{"formula": "HfPtS4", "sg": "P2/m, No. 10", "xc": "LDA (VWN)", "calculated smallest direct gap [eV]": 0.791}
{"formula": "AlTaO4", "sg": "C2/m", "case": "(001) surface, 12.4 Å film", "xc": "PBE0@PBE", "calculated smallest direct gap [eV]": 6.647}
{"formula": "Te2GeO6 (010)", "sg": "P21/c, No. 14", "case": "6.9 Å film", "xc": "PBE+D3", "calculated smallest direct gap [eV]": 2.753}
{"formula": "TlGaAlP3 (010)", "sg": "Imm2, No. 44", "case": "4.0 Å film", "xc": "HSE06@PBE", "calculated smallest direct gap [eV]": 2.078}
{"formula": "InGaAlAs3 (010)", "sg": "Imm2, No. 44", "case": "6.2 Å film", "xc": "LDA", "calculated smallest direct gap [eV]": 0.750}
{"formula": "As2Se3", "sg": "R-3m, No. 166", "case": "two-dimensional crystal, 1 layer", "xc": "HSE06", "calculated smallest direct gap [eV]": 1.509, "expt.": "bulk As2Se3 (phase not stated): smallest direct gap 2.0 eV (single crystal, 300 K, optical absorption)"}
{"formula": "β-Si3N4 (0001)", "case": "4.4 Å film", "xc": "HSE06@PBE", "calculated smallest direct gap [eV]": 2.751, "expt.": "bulk Si3N4 (Fd-3m): band gap 4.85 eV (powder, soft X-ray emission and absorption)"}
{"formula": "β-NaFeO2-type MgSiN2 (010)", "case": "12.9 Å film", "xc": "HSE06@PBE", "calculated smallest direct gap [eV]": 4.549, "expt.": "MgSiN2 (Pna21): smallest direct gap 6.35 eV (film, optical transmittance)"}
{"formula": "GaSe", "sg": "P-6m2", "case": "sheet, 3 layers", "xc": "HSE06@PBE", "calculated smallest direct gap [eV]": 1.952, "expt.": "bulk GaSe (ε, P-6m2): smallest direct gap 2.03 eV (single crystal, 300 K, from excitonic lineshape fit to absorption edge, E perpendicular to c, optical absorption)"}
{"formula": "Ba2TiO4 (001)", "sg": "I4/mmm, No. 139", "case": "6.7 Å film", "xc": "PBE", "calculated smallest direct gap [eV]": 1.959}
{"formula": "ordered SnSe1.25S0.75", "sg": "Cm, No. 8", "case": "two-dimensional crystal, 3 layers", "xc": "rVV10", "calculated smallest direct gap [eV]": 0.768}
{"formula": "cubic KBH4 (110)", "sg": "F-43m, No. 216", "case": "9.4 Å film", "xc": "r²SCAN", "calculated smallest direct gap [eV]": 6.080}
{"formula": "MoSSe", "sg": "P-3m1, No. 164", "case": "two-dimensional crystal, 4 layers", "xc": "HSE06@PBE", "calculated smallest direct gap [eV]": 2.223}
{"formula": "Sb2Te3", "sg": "R-3m, No. 166", "case": "two-dimensional crystal, 1 layer", "xc": "HSE06+D3(BJ)", "calculated smallest direct gap [eV]": 1.237}
{"formula": "ordered AlP0.2As0.8 (11-20)", "sg": "R3m, No. 160", "case": "8.0 Å film", "xc": "PBE", "calculated smallest direct gap [eV]": 1.443}
{"formula": "Pb2Si3C5", "sg": "C2", "case": "(100) surface, 7.5 Å film", "xc": "PBE", "calculated smallest direct gap [eV]": 0.485}
{"formula": "Bi3SbTe6", "sg": "Cm, No. 8", "case": "two-dimensional crystal, 1 layer", "xc": "PBE0@PBE", "calculated smallest direct gap [eV]": 2.156}
{"formula": "GeSc2Te4 (100)", "sg": "I-4m2, No. 119", "case": "8.7 Å film", "xc": "HSE06", "calculated smallest direct gap [eV]": 1.157}
{"formula": "geikielite (MgTiO3)", "case": "(11-20)-oriented surface, 10.1 Å film", "xc": "LDA+U", "calculated smallest direct gap [eV]": 3.203, "expt.": "bulk MgTiO3 (geikielite, R-3): band gap 3.7 eV"}
{"formula": "InGaS3", "sg": "Cm", "xc": "HSE06@PBE", "calculated smallest direct gap [eV]": 1.995, "expt.": "InGaS3 (P61): band gap 2.73 eV (imaging spectroscopic ellipsometry)"}
{"formula": "YTeCl", "sg": "P63mc, No. 186", "xc": "rSCAN", "calculated smallest direct gap [eV]": 2.504}
{"formula": "delafossite CuInO2", "sg": "R-3m", "xc": "LDA", "calculated smallest direct gap [eV]": 0.771}
{"formula": "ordered HfSe1.5S1.5", "sg": "Pm, No. 6", "case": "two-dimensional crystal, 2 layers", "xc": "vdW-DF-C09", "remark": "doubtful: the gap is so narrow that the bands may be crossed or inverted", "calculated smallest direct gap [eV]": 0.379}
{"formula": "MoTe4Br", "sg": "P-1", "xc": "PBE+D3(BJ)", "calculated smallest direct gap [eV]": 0.724}